[PBEsol] GaRe5 (space group Cmmm, No. 65), (100) plane strained biaxially by -1.5%: density of states within about 0.2 eV of the Fermi energy = 0.934 states/eV per atom, E(ε) − E(0) = 8.960 meV/atom, ⟨σ_∥⟩ (tension positive) = -6.917 GPa
[PBEsol] Sc6Ag4AlIn (space group I4/mmm), on the lattice of Sc6Cu4AlIn (remark: without LO-TO splitting): highest Γ-point phonon frequency = 325 1/cm
[HSE06] Zn3Pd3Mg5Y (space group Imm2, No. 44): calculated energy band gap = 0.00 eV
[SOGGA] ZnNiSi (space group Imma, No. 74), at the lattice parameters of NiZnGa: density of states within about 0.2 eV of the Fermi energy = 0.543 states/eV per atom, largest atomic spin magnetic moment = 0.000 Bohr magnetons
[HSE06] NbAlO4 (space group I4_1md, No. 109), shear strain of +1.5% between the [001] and [100] directions: minimum optical phonon frequency ω_min at the Γ point (imaginary modes negative) = 81.73 1/cm
[PBEsol] CdLi2GeSe2S2 (space group P1, No. 1): calculated smallest direct gap = 2.080 eV
[PET-MAD-S 1.6+D3(BJ) (machine-learned potential)] AlIn7As8 (space group R3m, No. 160): enthalpy of formation = -0.39 eV atom⁻¹
[r2SCAN0] GaS (space group Pnnm, No. 58): calculated energy band gap = 3.52 eV; vs measured: GaS (P63/mmc): band gap 2.55 eV (derivative of transmittance and reflectance spectra)